Calculated properties

Mg2Sc3SbO9 (space group P3c1)
functional: r²SCAN
calculated band-gap energy: 4.5 eV

TlH5P2O8 (space group C2/c)
functional: r²SCAN+rVV10
calculated band-gap energy: 5.8 eV

Ba2PbCl6 (space group P-62m, #189)
functional: HSE06
calculated band-gap energy: 5.0 eV

TlCu2O2 (space group Imma, #74)
functional: HSE06+D3
calculated band-gap energy: 1.7 eV

Ba3Sn2O5S2 (space group I4/mmm, #139)
functional: HSE06
calculated band-gap energy: 1.6 eV

MnSb2O6 (space group P-31m, #162)
functional: HSE06
calculated band-gap energy: 2.8 eV
measured: MnSb2O6 (P321): band gap = 1.78 eV (nanostructure, photoacoustic spectroscopy)

K2LiAlP2 (space group P-4m2)
functional: r²SCANh
calculated band-gap energy: 1.9 eV

orthorhombic CoTe2 (space group Pnnm, #58)
functional: r²SCAN
calculated band-gap energy: 0.0 eV
measured: band gap = 0 eV (a metal, no gap)

CdGaAlTe4 (space group I-4, #82)
functional: HSE06
calculated band-gap energy: 2.0 eV

AgRhRuBr6 (space group Fdd2, #43)
functional: HSE06
calculated band-gap energy: 1.5 eV

Ca3MgNi6B2 (space group R-3m)
functional: r²SCAN
calculated band-gap energy: 0.0 eV

SnS (space group P4/nmm, #129)
functional: PBE
calculated band-gap energy: 0.5 eV
measured: SnS (Pnma): band gap = 1.01 eV (powder, diffuse reflectance spectroscopy)

HgIBr (space group Cmc21)
functional: HSE06
calculated band-gap energy: 3.0 eV
measured: HgIBr (alloy, Cmc21): band gap = 2.7 eV (approximate absorption edge from UV-vis diffuse reflectance)

MnSn2 (space group I4/mcm)
functional: r²SCAN+rVV10
calculated band-gap energy: 0.0 eV

AcOF (space group P4/nmm, #129)
functional: HSE06
calculated band-gap energy: 5.5 eV

TlLaTe4 (space group P4/nbm)
functional: HSE06
calculated band-gap energy: 0.8 eV

Ca3IrO6 (space group R-3c)
functional: r²SCAN
calculated band-gap energy: 1.0 eV

NaPbBiTe3 (space group Imm2)
functional: HSE06
calculated band-gap energy: 0.4 eV

BeF2 (space group Fd-3m)
functional: an optimally tuned hybrid
calculated band-gap energy: 14.4 eV

La2SiO4(CN2) (space group P2_1/c, #14)
functional: DD-r²SCANH with spin-orbit coupling
calculated band-gap energy: 6.6 eV

ScZrP2 (space group R-3m, #166)
functional: r²SCAN
calculated band-gap energy: 0.0 eV

Ba2AlTaO6 (space group Fm-3m, #225)
functional: r²SCAN
calculated band-gap energy: 4.1 eV

SrEuCrNbO6 (space group F-43m, #216)
functional: r²SCAN
calculated band-gap energy: 0.0 eV

Li6Rh2Sn (space group P6/mmm, #191)
functional: r²SCAN
calculated band-gap energy: 0.0 eV

K3BSe3 (space group P2_1/m, #11)
functional: HSE06
calculated band-gap energy: 3.1 eV

Tl2Pt3Se4 (space group Immm, #71)
functional: HSE06
calculated band-gap energy: 0.7 eV

FeF2 (space group C2/m)
functional: r²SCAN
calculated band-gap energy: 0.6 eV

AgGaSiSe4 (space group I-4, #82)
functional: r²SCAN+rVV10
calculated band-gap energy: 2.2 eV
measured: AgGaSiSe4 (orthorhombic): band gap = 2.33 eV (300 K)

Li3VO4·8H2O (space group P1, #1)
functional: evGW0
calculated band-gap energy: 7.7 eV

Cs2Hg2I5Br (space group C2)
functional: HSE06
calculated band-gap energy: 3.0 eV

Na2Li3(N3)5 (space group P-1)
functional: r²SCAN
calculated band-gap energy: 4.2 eV

KHfIO6 (space group P4/nmm, #129)
functional: an optimally tuned hybrid with spin-orbit coupling
calculated band-gap energy: 4.7 eV